Calculated properties

- perovskite yttrium orthochromite, +1.6% uniaxial strain along [100]: r2SCAN (remark: not the ground state) unit cell dimension a 5.637 Å, b-axis length 7.525 Å, lattice parameter c 5.210 Å, crystallographic density D_x 5.678 g/cm^3, mean distance to the closest neighbouring atom 2.038 Å, shortest Y–X distance (X in the first shell) 2.230 Å [observed: YCrO3 (orthorhombic perovskite, Pnma): a = 5.519, b = 7.521, c = 5.232 Å (12 K, Pnma setting, neutron powder diffraction, on the paper's own axes); unstrained YCrO3 (perovskite, Pnma): density 5.746 g/cm³ (from unit-cell volume)]
- Rb2Hg3Sn2S8 (P-1): r2SCAN unit cell dimension a 6.776 Å, b-axis length 7.999 Å, lattice parameter c 9.239 Å, crystallographic density D_x 4.760 g/cm^3, mean distance to the closest neighbouring atom 2.538 Å [observed: Rb2Hg3Sn2S8 (monoclinic): density 4.77 g/cm³ (from X-ray cell)]
- tetragonal Pb₂In₆Ba (P4/mmm): r2SCAN (remark: doubtful: the k-mesh, or the interpolation on it, may be too coarse) unit cell dimension a 4.762 Å, lattice parameter c 12.07 Å
- Fe2AlSi (P4/mmm): PBEsol unit cell dimension a 2.778 Å, lattice parameter c 5.580 Å, crystallographic density D_x 6.431 g/cm^3, mean distance to the closest neighbouring atom 2.385 Å
- C8H6N2O2Te4 (P-1), at 1.5 GPa: r²SCAN+D3(BJ) unit cell dimension a 3.928 Å, b-axis length 6.712 Å, lattice parameter c 11.45 Å, crystallographic density D_x 3.877 g/cm^3, mean distance to the closest neighbouring atom 1.367 Å
- orthorhombic ReNbZr₂S₈ (Imm2), -0.75% uniaxial strain along [001]: r²SCAN+D3(BJ) unit cell dimension a 3.384 Å, b-axis length 24.65 Å, lattice parameter c 5.809 Å, crystallographic density D_x 4.922 g/cm^3, mean distance to the closest neighbouring atom 2.458 Å, shortest Nb–X distance (X in the first shell) 2.487 Å
- Y2FeO4 (I4/mmm), at 4 GPa: r2SCAN unit cell dimension a 3.704 Å, lattice parameter c 12.07 Å, crystallographic density D_x 5.972 g/cm^3, mean distance to the closest neighbouring atom 2.016 Å, shortest O–X distance (X in the first shell) 1.852 Å, longest O bond length in the first coordination shell 2.220 Å
- gamma-SnCu₃ (Fm-3m), at 8 GPa: r2SCAN unit cell dimension a 5.976 Å, crystallographic density D_x 9.628 g/cm^3, mean distance to the closest neighbouring atom 2.588 Å, shortest Sn–X distance (X in the first shell) 2.588 Å, longest Sn bond length in the first coordination shell 2.588 Å, ΔV/V_0 -5.375 % [observed: SnCu3 (D0_3, Fm-3m) at ambient pressure: a = 6.117 Å; SnCu3 (orthorhombic Cu3Ti type, Pmmn) at ambient pressure: density 8.9 g/cm³]
- orthorhombic Ti₂CaBaO₆ (Amm2): r2SCAN unit cell dimension a 7.818 Å, b-axis length 5.578 Å, lattice parameter c 5.617 Å, crystallographic density D_x 5.004 g/cm^3, mean distance to the closest neighbouring atom 2.039 Å
- tetragonal MoW₃O₁₂ (I4mm), -1% biaxial strain in the (110) plane: HSE06 unit cell dimension a 7.460 Å, lattice parameter c 7.908 Å, crystallographic density D_x 6.335 g/cm^3, mean distance to the closest neighbouring atom 1.805 Å, shortest O–X distance (X in the first shell) 1.701 Å, longest O bond length in the first coordination shell 1.892 Å
- MnP-type palladium monogermanide: r2SCAN unit cell dimension a 5.797 Å, b-axis length 3.544 Å, lattice parameter c 6.282 Å, crystallographic density D_x 9.215 g/cm^3, mean distance to the closest neighbouring atom 2.495 Å, shortest interatomic distance involving Pd 2.495 Å [observed: a = 5.782, b = 3.481, c = 6.259 Å (diffraction, on the paper's own axes)]
- monoclinic La₃AsOS₂ (C2/m): r2SCAN unit cell dimension a 20.29 Å, b-axis length 4.215 Å, lattice parameter c 8.484 Å, crystallographic density D_x 5.369 g/cm^3, mean distance to the closest neighbouring atom 2.695 Å, cell angle beta (conventional cell) 102.8 °
- Sc3AsSeS (Imm2), -1% biaxial strain in the (001) plane: r2SCAN unit cell dimension a 3.767 Å, b-axis length 5.327 Å, lattice parameter c 11.53 Å, crystallographic density D_x 4.606 g/cm^3, mean distance to the closest neighbouring atom 2.636 Å, shortest Sc–X distance (X in the first shell) 2.607 Å
- tetragonal SbGaO₂Se (P4mm), -1.5% biaxial strain in the (001) plane: HSE06 unit cell dimension a 3.694 Å, lattice parameter c 5.893 Å, crystallographic density D_x 6.247 g/cm^3, mean distance to the closest neighbouring atom 2.115 Å, shortest Ga–X distance (X in the first shell) 1.995 Å, longest Ga bond length in the first coordination shell 1.995 Å
- hexagonal Bi₂ZrTi₃P₂ (P-6m2), at 5 GPa: r2SCAN unit cell dimension a 3.672 Å, lattice parameter c 25.77 Å, crystallographic density D_x 7.889 g/cm^3, mean distance to the closest neighbouring atom 2.563 Å, shortest Bi–X distance (X in the first shell) 2.866 Å, longest Bi bond length in the first coordination shell 2.979 Å
- MgZnSSe (R3m): PBEsol unit cell dimension a 3.996 Å, lattice parameter c 19.54 Å, crystallographic density D_x 3.700 g/cm^3, mean distance to the closest neighbouring atom 2.384 Å, shortest S–X distance (X in the first shell) 2.323 Å, longest S bond length in the first coordination shell 2.435 Å
- tetragonal GaNi₂Fe (P4/mmm): PBEsol unit cell dimension a 3.572 Å, lattice parameter c 3.539 Å, crystallographic density D_x 8.935 g/cm^3, mean distance to the closest neighbouring atom 2.514 Å, shortest Ga–X distance (X in the first shell) 2.514 Å, longest Ga bond length in the first coordination shell 2.526 Å
- tetragonal USbBi (P4/nmm): PBEsol unit cell dimension a 4.353 Å, lattice parameter c 8.638 Å, crystallographic density D_x 11.54 g/cm^3, mean distance to the closest neighbouring atom 3.067 Å, shortest Sb–X distance (X in the first shell) 3.061 Å, longest Sb bond length in the first coordination shell 3.118 Å
- orthorhombic Mn₂TaB₄ (Immm): PBEsol unit cell dimension a 3.018 Å, b-axis length 3.122 Å, lattice parameter c 12.78 Å, crystallographic density D_x 9.216 g/cm^3, mean distance to the closest neighbouring atom 1.962 Å
- tetragonal Ga₂CoMgCa (P4/mmm): PBEsol unit cell dimension a 4.552 Å, lattice parameter c 4.697 Å, crystallographic density D_x 4.483 g/cm^3, mean distance to the closest neighbouring atom 2.479 Å
- monoclinic Ga₄In₃P₆As (Cm), -1.5% biaxial strain in the (100) plane: r2SCAN unit cell dimension a 17.68 Å, b-axis length 3.945 Å, lattice parameter c 9.686 Å, crystallographic density D_x 4.686 g/cm^3, mean distance to the closest neighbouring atom 2.391 Å, shortest P–X distance (X in the first shell) 2.329 Å
- Pd8Se7S (P1): r2SCAN unit cell dimension a 6.729 Å, b-axis length 6.772 Å, lattice parameter c 6.920 Å, crystallographic density D_x 7.564 g/cm^3, mean distance to the closest neighbouring atom 2.418 Å, shortest Pd–X distance (X in the first shell) 2.341 Å
- tetragonal SnPt₂U₂ (P4/mbm): PBEsol unit cell dimension a 7.625 Å, lattice parameter c 3.645 Å, crystallographic density D_x 15.44 g/cm^3, mean distance to the closest neighbouring atom 2.842 Å
- monoclinic C₈H₄N₂Se₂ (P2₁/c): HSE06+D3 unit cell dimension a 4.170 Å, b-axis length 15.81 Å, lattice parameter c 7.416 Å, crystallographic density D_x 2.307 g/cm^3, mean distance to the closest neighbouring atom 1.280 Å, cell angle beta (conventional cell) 122.6 °